Calculated properties

hybrid DFT (HSE06) predicts that Rb2AgRhF6 (No. 225) (lattice fixed to that of Cs2AgRhF6) has a theoretical band gap of 3.76 eV.
LAK predicts that Pb2C (No. 119) has a theoretical band gap of 0.00 eV.
hybrid DFT (HSE06) predicts that Cs3OI (No. 221) has a theoretical band gap of 1.54 eV.
HISS predicts that Ag3CuIn2 (Pm) (+0.75% shear strain between [001] and [010]) has a theoretical band gap of 0.00 eV.
TPSS predicts that Nb2Al (No. 194) has a theoretical band gap of 0.00 eV. As measured, Nb2Al (P42/mnm) has a band gap of 0 eV (a metal, no gap).
DFT (r2SCAN) gives CuPt-type GaAs0.5Sb0.5 ((0001) plane strained biaxially by +3%, remaining dimensions unchanged) a theoretical band gap of 0.00 eV. Experiment gives unstrained GaAs0.5Sb0.5 (alloy, F-43m) a band gap of 0.81 eV.
hybrid DFT (HSE06) gives CuBS2 (No. 122) a theoretical band gap of 2.79 eV. When CuBS2 (I-42d) is measured, the optical gap is 3.61 eV (at an unstated temperature, by diffuse reflectance, on a powder).
DFT (LDA) predicts that YBrCl2 (No. 1) has a theoretical band gap of 4.05 eV.
DD-RSH-CAM predicts that Y2CN2O2 (P-3m1) (+3% biaxial strain in the (0001) plane, other dimensions held) has a theoretical band gap of 6.02 eV.
PBEsol+D3(BJ) predicts that MgSnO3 (R32) has a theoretical band gap of 2.28 eV. Experiment gives MgSnO3 (phase not stated) an optical gap of 3.38 eV (film, direct allowed, spray-deposited from 1:1 Mg:Sn solution, annealed at 500 C, Tauc plot).
HSE12s gives Cs2TeO4 (No. 121) a theoretical band gap of 5.23 eV.
r²SCAN+D3(BJ)-ATM predicts that InGa3As3N (No. 6) (+1.2% [001] uniaxial strain) has a theoretical band gap of 0.00 eV.
DFT-PBEsol gives TaVMoIr (No. 216) a theoretical band gap of 0.00 eV.
hybrid DFT (HSE06) gives Pb5SnS6 (No. 164) a theoretical band gap of 0.62 eV.
GLLB-SC gives ZnGa2GeN4 (No. 121) a theoretical band gap of 2.84 eV. As measured, ZnGa2GeN4 (alloy, P63mc) has a band gap of 3.02 eV.
hybrid DFT (HSE06) gives NaSc2BiO6 (No. 146) a theoretical band gap of 3.47 eV.
optB86b-vdW predicts that Lu4NO3 (No. 221) has a theoretical band gap of 0.00 eV.
DD-RSH-CAM+SOC gives LiSc2TaO6 (No. 146) ((0001) plane strained biaxially by +2.25%, remaining dimensions unchanged) a theoretical band gap of 7.44 eV.
hybrid DFT (HSE06) predicts that fluorite CaF2 has a theoretical band gap of 9.34 eV. When it is measured, the band gap is 12.2 eV.
PBE0 predicts that ordered Sn0.25Si0.25Ge0.5 (No. 115) ((001) plane strained biaxially by -2.25%) has a theoretical band gap of 1.23 eV.
DFT (LDA) predicts that In2S3 (I41md) has a theoretical band gap of 1.69 eV. In experiments on In2S3 (β, I41/amd), the band gap is 2.0 eV.
vdW-DF2 gives KSnClI2 (No. 11) a theoretical band gap of 2.21 eV.
hybrid DFT (HSE06) predicts that Cd2ZrO4 (No. 74) (lattice fixed to that of Mg2ZrO4) has a theoretical band gap of 3.63 eV.
DFT (r2SCAN) predicts that Ba2BO3Cl (P-3m1) has a theoretical band gap of 3.88 eV.
DFT (r2SCAN) gives Mg2SnSiN4 (No. 121) (-1.5% [100] uniaxial strain) a theoretical band gap of 1.83 eV.
hybrid DFT (HSE06) predicts that Hf3SnH (Pm-3m) has a theoretical band gap of 0.00 eV.
HSE12s predicts that CaRh2TlGe (No. 107) (at 5 gigapascals) has a theoretical band gap of 0.00 eV.
hybrid DFT (HSE06) predicts that ordered AlAs0.5Sb0.5 (No. 115) ((001) plane strained biaxially by +2.4%) has a theoretical band gap of 1.23 eV.
PBEsol+D3 predicts that Mg2SnSe4 (No. 121) (lattice fixed to that of Mg2GeSe4) (remark: doubtful: it relaxed to a cell whose proportions differ from the given one's by over 8%) has a theoretical band gap of 1.25 eV.
hybrid DFT (HSE06) predicts that BaAuZnIn (No. 160) has a theoretical band gap of 0.00 eV.
r²SCAN+SOC predicts that Pd4InGaAl4 (No. 12) has a theoretical band gap of 0.00 eV.
hybrid DFT (HSE06) gives In2PbGeTe2 (No. 8) ((001) plane strained biaxially by +3%) a theoretical band gap of 0.00 eV.